Simulation summary

Crystal  Symmetry  experiment  Theory  Remark  Enthalpy of formation [eV atom⁻¹]
ScInN2  P2/m  -  PET-OMAD-S (machine-learned potential)  -  -0.93
CuMnS2  R-3m  -  MACE-MPA-0 (machine-learned potential)  -  -0.41
Ga2NP  R3m  -  PET-OMat-S (machine-learned potential)  -  -0.21
Fe2Co3PtNi6  Pm  -  optB88-vdW  doubtful: it includes the strain energy of another functional's geometry  -0.03
HfZr3C3N  R3m  -  PET-OMat-S (machine-learned potential)  -  -1.20
AgNaF2  R-3m  -  rSCAN  doubtful: it includes the strain energy of another functional's geometry  -2.04
AuAlGa  F-43m  -  r2SCAN  -  -0.36
ZrGeSi4N8  I-4  -  PBE  -  -0.76
InCu3O2  Pmma  -  PBE  -  -0.39
PtNi3  Cmmm  -  PET-OMat-S (machine-learned potential)  -  -0.05
Mg2CdZn3Te6  P3m1  -  PET-MAD-S 1.6 (machine-learned potential)  -  -0.74
cryolite-type Na3LuF6  P21/c  -  PBE  doubtful: it includes the strain energy of another functional's geometry  -3.23
ZrHfS4  P-6m2  -  PBE  doubtful: it includes the strain energy of another functional's geometry  -1.40
PbSi2C3  P3m1  -  PET-OMat-S (machine-learned potential)  -  0.54
MgSc2C2  P-3m1  -  PET-OMAD-S (machine-learned potential)  -  -0.16
NiCu  P-6m2  -  MACE-MPA-0 (machine-learned potential)  -  0.03
GaSb  -  formation enthalpy = -41.9 kJ/mol  MACE-MPA-0 (machine-learned potential)  -  -0.16
ScZnGaC2  P-4m2  -  MACE-MPA-0 (machine-learned potential)  -  0.41
Pb3Si5C4Ge4  Pm  -  PBEsol  -  0.45
In4P2AsSb  Cm  -  LDA  -  -0.17
Hf3Zr3WN7  I4mm  -  PBE  -  -1.47
TiWSi4  Amm2  -  r2SCAN  -  -0.17
rocksalt ZrC  Fm-3m  formation enthalpy = -0.9566 eV/atom (cubic, NaCl-type)  PBEsol  -  -0.95
Zr2Ni21B6  Fm-3m  -  PBE  -  -0.38